Calculated properties

Na2K2PoTe (P4/nmm), m/n superlattice, m = 2, n = 2; DFT-PBEsol; Debye temperature derived from elastic moduli: 161.8 K
WB4 (Immm); DFT (LDA) (remark: doubtful: it includes the strain energy of another functional's geometry); ΔEf: -0.15 eV per atom
SiGe (P21), 2 + 2 superlattice; hybrid DFT (HSE06); calculated Eg: 1.17 eV [expt.: Si0.5Ge0.5 (alloy, amorphous): optical gap 1.45 eV (film, hydrogenated a-Si,Ge:H, about 50 at.% Ge, glow discharge, Tauc plot)]
CuBaSeF (P4/nmm); SevenNet-0 (machine-learned potential); ΔEf: -2.03 eV per atom
MgMoTiC (P6_3mc); PET-OMat-S (machine-learned potential); ΔEf: -0.28 eV per atom
fluorite-type In2Pt; DFT-PBEsol; average volume per atom: 21.6 A^3/atom [expt.: volume 21.48 Å³/atom (diffraction)]
RhSrO (P4_2/mmc); DFT (r2SCAN); D_calc: 6.305 g/cm3; average distance from each atom to its closest neighbor: 2.172 Å; unit-cell parameter a: 3.859 Å; cell parameter along the c axis: 7.305 Å; mean interatomic distance between strontium and its 4 nearest neighbouring atoms: 2.657 Å
GaPtCoMn (F-43m); DFT-PBEsol; density of states within about 0.4 eV of the Fermi energy: 0.355 states/eV per atom; spin polarisation near the Fermi level: 28.77 %; largest local spin magnetic moment μ_spin: 3.366 μB
MnTe (Fm-3m); TM (remark: not the ground state); ΔEf: -0.08 eV per atom [expt.: MnTe (P63/mmc): formation enthalpy -26.6 kcal/mol (298 K, calorimetry)]
TiTaSi2 (P2_1/m), m/n superlattice, m = 4, n = 4; DFT-PBEsol; average volume per atom: 14.7 A^3/atom
RbTlK2Cd2O4 (P4mm), 1 + 1 superlattice; DFT (r2SCAN); ΔEf: -1.07 eV per atom
Sc4Hf2TlIn (P4/mmm), 3 + 3 superlattice; HISS; density of states within about 0.4 eV of the Fermi energy: 0.751 states/eV per atom
hexagonal close-packed Ta; DFT-PBEsol; average volume per atom: 18.1 A^3/atom [expt.: Ta (P-421m): volume 18.34 Å³/atom (diffraction)]
MoVHf8 (P2/m), m/n superlattice, m = 1, n = 1; BEEF-vdW (remark: doubtful: it includes the strain energy of another functional's geometry); ΔEf: 0.08 eV per atom
cubic perovskite CaNbO3 (Pm-3m); DFT (r2SCAN); D_calc: 4.705 g/cm3; average distance from each atom to its closest neighbor: 2.164 Å; unit-cell parameter a: 3.997 Å; mean interatomic distance between calcium and its 12 nearest neighbouring atoms: 2.827 Å
Pt2SnZrS2Se6 (Pm), m/n superlattice, m = 1, n = 1; r2SCAN+D3(BJ); average electron effective mass: 0.53 m₀